{"formula": "BaMgSi", "sg": "Pnma", "xc": "r²SCAN", "mean atomic volume [Å^3/atom]": 28, "experiment": "BaMgSi (P4/nmm): volume = 27.88 Å³/atom (diffraction)"}
{"formula": "Mg2NiO4", "sg": "Imma", "xc": "r²SCAN", "computed largest spacing between adjacent energy levels near the Fermi level [eV]": 0.585, "computed ε(lowest unoccupied) − ε(highest occupied) [eV]": 0.585}
{"formula": "Sb3Sc4Se", "sg": "Pmm2", "xc": "LDA", "density of states within about 0.4 eV of the Fermi energy [states/eV per atom]": 0.409}
{"formula": "S2Sb5Se5", "sg": "C2/m", "case": "(100)-oriented surface, 13.1 Å film", "xc": "HSEsol", "computed energy gap [eV]": 0.0}
{"formula": "GeNi3", "sg": "I4/mmm", "case": "(100)-oriented surface, 7.2 Å film", "xc": "HISS", "remark": "doubtful: it includes the strain energy of another functional's geometry", "surface energy [J/m²]": 2.0}
{"formula": "AsAuN2V4", "sg": "P-6m2", "case": "(11-20)-oriented surface, 7.5 Å film", "xc": "HSE06", "remark": "doubtful: it includes the strain energy of another functional's geometry", "surface energy [J/m²]": 1.6}
{"formula": "RbCu2VS4", "sg": "Ama2", "case": "K substituting for Rb, substitution level 1/4", "xc": "r²SCAN", "ΔE_sub [eV]": 0.2}
{"formula": "Ta4InSe4S4", "sg": "F-43m", "xc": "r²SCAN", "mean atomic volume [Å^3/atom]": 22}
{"formula": "AsPdRu", "sg": "F-43m", "case": "(110)-oriented surface, 6.1 Å film", "xc": "LDA", "remark": "doubtful: it includes the strain energy of another functional's geometry", "surface energy [J/m²]": 1.8}
{"formula": "InIr2SiSr2", "sg": "P4mm", "case": "Hf_Sr center (9-fold site), 1 in 8", "xc": "LDA", "remark": "doubtful: it includes the strain energy of another functional's geometry", "ΔE_sub [eV]": 0.7}
{"formula": "Al2O7Rb2Sb2", "sg": "P-3m1", "case": "N_O center (5-fold site), 1 in 14", "xc": "Hartree-Fock", "total magnetic moment per cell [Bohr magnetons]": 1, "highest spin magnetic moment among all atomic sites [Bohr magnetons]": 0.653}
{"formula": "Ca4O5Zn", "sg": "I4", "xc": "SevenNet-l3i5+D3(BJ) (machine-learned potential)", "heat of formation [eV/atom]": -2.7}
{"formula": "CuNiY", "case": "slab model of the (110) surface, about 9 Å thick (on the ordered crystal's own axes), with Ag for the outermost Cu", "xc": "HSE06", "work function [eV]": 3.5}
{"formula": "HfNi4Rh", "sg": "F-43m", "case": "Pt_Rh center, 1 in 4", "xc": "vdW-DF2", "density of states within about 0.4 eV of the Fermi energy [states/eV per atom]": 1.482}
{"formula": "LiMoOsAl", "sg": "F-43m", "case": "In substituting for Al, 1 in 8", "xc": "optB86b-vdW", "density of states within about 0.4 eV of the Fermi energy [states/eV per atom]": 0.234}
{"formula": "AgInS2", "sg": "Pmn21", "xc": "BEEF-vdW", "density of states within about 0.2 eV of the Fermi energy [states/eV per atom]": 0.053}